First-principles data

We ran the study of adsorption in HSE06+D4 (starting from r2SCAN's structures) on tetragonal Ni2Sn(001) surface (I4/mmm, tetragonal) and found that its adsorption energy ΔE_H calculated with HSE06+D4 is -0.04 eV, its CO adsorption energy (HSE06+D4) is -1.61 eV and its E_ads(H) − E_ads(CO) (HSE06+D4) is 1.57 eV.

When monoclinic LiCu3Zr2O6 (C2/m, monoclinic) is calculated with DFT-r2SCAN, the net magnetization is 0.00 μB/atom.

When rhombohedral Y13Ir3O24 (R-3, rhombohedral) is calculated with DFT-HSE06, the theoretical energy gap is 4.03 eV.

When orthorhombic Rb7Al6Si6 (Fmmm, orthorhombic) is calculated with DFT-PBEsol, the net magnetization is 0.00 μB/atom.

When monoclinic ScHf5N3(111) surface (C2/m, monoclinic) is calculated with DFT-r2SCAN, the surface formation energy is 2.35 J m⁻².

We ran DFT-r2SCAN on trigonal Mg2Ti2C (P-3m1, trigonal) and found that its volume is 16.6 Å³ per atom.

We ran r2SCAN+rVV10 on rhombohedral CsNi3In4 (R-3m, rhombohedral) and found that its net magnetization is 0.00 μB/atom.

When SrAgSeF (P4/nmm) is calculated with an optimally tuned hybrid (PBE-based, with a spin-orbit correction), the excess of the minimum direct energy gap over Eg as predicted by the optimally tuned hybrid is 0.00 eV.

We ran DFT-HSE06 on orthorhombic CaY2O4 (Pnma, orthorhombic) and found that its theoretical energy gap is 5.31 eV.

When monoclinic NaTaW2MoO12 (C2/c, monoclinic) is calculated with DFT-HSE06, the formation energy per atom is -2.23 eV/atom.

When tetragonal SrLaAlGeO6(201) surface (P4mm, tetragonal) is calculated with DFT-PBEsol, the surface formation energy is 1.42 J m⁻².

We ran r2SCAN+rVV10 on rhombohedral Li2TlMgSbSe4 (R3m, rhombohedral) and found that its volume is 23.9 Å³ per atom.

Experimentally, InAs (F-43m) has a surface energy of 0.43 J/m² (single crystal, (110) face, indentation). When 4H-indium arsenide(10-16) surface (P6_3mc, hexagonal) is calculated with r2SCAN+rVV10, the surface formation energy is 0.77 J m⁻².

We ran r2SCAN+rVV10 on monoclinic RuSbS (P2_1/c, monoclinic) and found that its K0 is 148 GPa.

We ran r2SCAN+D4 on trigonal PtAu2 (P-3m1, trigonal) and found that its formation energy per atom is 0.01 eV/atom.

Experimentally, MgSe (Fm-3m) has a formation enthalpy of -272 kJ/mol, or -1.41 eV/atom (NaCl type (B1), 298 K). When rock-salt magnesium selenide is calculated with r2SCAN+rVV10, the formation energy per atom is -1.47 eV/atom.

When a neutral S vacancy (V_S) in monoclinic Y2Sn3S6 (C2/m, monoclinic) (in the sulfur-rich limit) is calculated with HSE06+D3, the formation energy E_f is 3.39 eV.

In the lab, HfTiO4 (columbite-type (alpha-PbO2), disordered cations, Pbcn) shows a bulk modulus of 147 GPa (ceramic, 300 K, high-pressure x-ray diffraction). When monoclinic HfTiO4 (hafnium titanate) (C2/m, monoclinic) is calculated with DFT-r2SCAN, the K0 is 179 GPa.

We ran DFT-PBEsol on hexagonal CsMo20Sb8P16 (P-6m2, hexagonal) and found that its crystallographic density Dx is 6.92 g/cc, its energy relative to the most stable decomposition products is 26 meV per atom and its density of states at the Fermi level is 0.53 per eV per atom.

When trigonal NaMgHf2AuB5(0001) surface (P-3m1, trigonal) is calculated with DFT-r2SCAN, the surface formation energy is 0.37 J m⁻².

We ran DFT-r2SCAN on orthorhombic Y3Al (Cmcm, orthorhombic) and found that its K0 is 48 GPa.

When rhombohedral LiAsTeO6 (R3, rhombohedral) is calculated with DFT-r2SCAN, the formation energy per atom is -1.27 eV/atom.

We ran r2SCAN+rVV10 on monoclinic Cd2ZnTe3 (Cc, monoclinic) and found that its volume is 32.3 Å³ per atom.

We ran DD-r2SCANH with spin-orbit coupling on α-PbO2-type tin dioxide and found that its lowest direct band-to-band transition energy minus band gap in DD-r2SCANH is 0.00 eV.